Simulation summary

MACE-MPA-0 (machine-learned potential) run on corundum-type dititanium trioxide (space group R-3c, no. 167), -0.5% equibiaxial strain in (10-10) finished: average volume per atom = 10.5 Å^3/atom; vs observed: unstrained Ti2O3 (R-3c): volume = 10.44 Å³/atom (diffraction)
rev-vdW-DF2 run on CdSnN2 (cadmium tin nitride) (space group R3m, no. 160) finished: average volume per atom = 16.5 Å^3/atom
DFT-r2SCAN run on MgTi2O4 (space group Fd-3m), +1% biaxial strain in the (001) plane finished: average volume per atom = 11.0 Å^3/atom
AM05 run on GeSnO4 (space group Cmmm, no. 65) finished: average volume per atom = 10.8 Å^3/atom
DFT-PBE run on Al3GaB2As6 (space group Cm, no. 8), -1% equibiaxial strain in (001) finished: average volume per atom = 19.8 Å^3/atom
DFT-PBEsol run on θ-tantalum(III) nitride (space group P-6m2, no. 187), -1% equibiaxial strain in (0001) finished: average volume per atom = 10.5 Å^3/atom; vs observed: unstrained TaN (P-6m2): volume = 10.78 Å³/atom (diffraction)
SevenNet-l3i5 (machine-learned potential) run on Zn3MgO4 (space group P3m1, no. 156) finished: average volume per atom = 12.4 Å^3/atom
PBE+D3(BJ) run on TiSn3Se8 (space group P-3m1) finished: average volume per atom = 24.4 Å^3/atom
MACE-MPA-0 (machine-learned potential) run on Al2Cu2Co (space group Imm2, no. 44) finished: average volume per atom = 12.7 Å^3/atom
MEAM (force field) run on 19H-carborundum finished: average volume per atom = 10.4 Å^3/atom; vs observed: volume = 10.34 Å³/atom (diffraction)
DFT-PBE run on Ag7Co2Nd (space group I4/mmm, no. 139) finished: average volume per atom = 20.2 Å^3/atom
SevenNet-0 (machine-learned potential) run on W2Ni2CS (space group Pmn21) finished: average volume per atom = 11.8 Å^3/atom
PET-OMat-S (machine-learned potential) run on NbTiCrN3 (space group P3m1, no. 156), -2% equibiaxial strain in (11-20) finished: average volume per atom = 9.5 Å^3/atom
DFT-PBE run on Pb3Si (space group R3m) finished: average volume per atom = 37.2 Å^3/atom
WC run on MnS (manganous sulfide) (space group R-3m, no. 166), [0001] axis strained uniaxially by -0.8% finished: average volume per atom = 16.2 Å^3/atom; vs observed: unstrained MnS (F-43m): volume = 21.95 Å³/atom (diffraction)
MACE-MPA-0+D3(BJ) (machine-learned potential) run on OsSnO (space group Pmn21) (remark: doubtful: it relaxed to a cell whose proportions differ from the given one's by over 8%) finished: average volume per atom = 14.9 Å^3/atom